Bi4Si3O12 (I-43d) / DFT (PBEsol) / electronic permittivity: 4.32
Be3Al2Si6O18 (P6/mcc, No. 192) / r2SCAN0 / electronic permittivity: 2.33
perovskite ErFeO3, using the r²SCAN-D3 relaxed structure / HSE06 hybrid DFT (remark: on the structure from r²SCAN+D3) / electronic permittivity: 4.96
alpha-GeSe / PBE+D3 (remark: D3 may have made this false) / electronic permittivity: 16.5
KTP-type KTiO(AsO4) / PBE+D3 / electronic permittivity: 3.80
BaY2ZnO5 (Pnma, No. 62) / r2SCAN0 / electronic permittivity: 3.80
zinc-blende AlAs (F-43m) / revPBE / electronic permittivity: 9.42; vs expt.: electronic permittivity 8.2 (zinc-blende)
cubic perovskite SrGeO3 / HSE06+D3 / electronic permittivity: 3.92
hexagonal YInO3 (P6_3cm, No. 185) / HSE06+D3 / electronic permittivity: 3.78
ZnTe (F-43m, No. 216) / r2SCAN0 / electronic permittivity: 6.90; vs expt.: electronic permittivity 7.28
ReO3-type ScF3, using the r²SCAN-relaxed structure / DFT (PBEsol) (remark: on the structure from r²SCAN) / electronic permittivity: 2.25
santarosaite (CuB2O4) / RPBE / electronic permittivity: 5.00
SrGa2O4 (P2_1/c, No. 14) / RPBE / electronic permittivity: 3.35
c-Si, geometry optimized at the r²SCAN+rVV10 level / r2SCAN meta-GGA / electronic permittivity: 11.7; vs expt.: electronic permittivity 11.94 (300 K)
MgGa2S4 (C2/c, No. 15), geometry optimized at the r²SCAN-D4 level / r2SCAN meta-GGA / electronic permittivity: 5.21
BaSm2CuO5 (Pnma), on the r2SCAN structure / HSE06 hybrid DFT (remark: on the structure from r²SCAN) / electronic permittivity: 4.31
BaMnO3 (P6_3mc, No. 186), at the r2SCAN+U geometry / DFT (PBEsol) (remark: on the structure from r²SCAN+U) / electronic permittivity: 5.89
cubic SrTiO3 (Pm-3m, No. 221) / revPBE+D3 / electronic permittivity: 6.21; vs expt.: electronic permittivity 5.1 (cubic perovskite, single crystal, ellipsometry)
kyawthuite (BiSbO4) (C2/c), on the r2SCAN+D4 structure / r2SCAN meta-GGA / electronic permittivity: 4.97
FeBr2 (P-3m1, No. 164) / PBEsol+U (remark: on the crystal relaxed again in that, with a U of 3.5 eV on Fe) / electronic permittivity: 4.13
fergusonite SmNbO4 / RPBE / electronic permittivity: 4.55
alpha-NbO2 / PBE+D3 / electronic permittivity: 13.1; vs expt.: electronic permittivity 7.4 (low-temperature tetragonal, along c, 298 K, IR reflectance oscillator fit)
X2-Y2SiO5 (C2/c), on the r2SCAN structure / r2SCAN with independent particles and HSE06's gap / electronic permittivity: 3.15; vs expt.: electronic permittivity 3.11 (least principal value, infrared generalized ellipsometry)
chalcopyrite ZnSiAs2, geometry optimized at the r²SCAN-D4 level / r2SCAN meta-GGA / electronic permittivity: 10.9; vs expt.: electronic permittivity 10.475 (along c)